Calculated properties

Task: estimate the PBE result for a (001) slab of orthorhombic PtSc2 (Pnma) (d_slab = 4.1 Å).
Answer: avg. NN distance rNN 2.550 angstrom, vertical distance between the film's topmost and bottommost nuclei 2.292 angstrom and shortest interatomic distance 2.550 angstrom

Q: What does PBE give for FLi?
A: The static dielectric constant ε0 is 10.
As measured, FLi (Fm-3m) has a static permittivity of 9 (cubic).

Q: What does PET-OMAD-S (machine-learned potential) give for the (110) surface of ZrTi2N3 (I4/mmm) (6.5 Å film)?
A: The E_surf is 1.3 J m⁻².

Q: What does PBE give for Ti2InC (P63/mmc)?
A: The cell parameter a is 3.145 angstrom and the unit cell dimension c is 14.21 angstrom.
In experiments on it, a = 3.134, c = 14.077 Å (polycrystal, X-ray diffraction).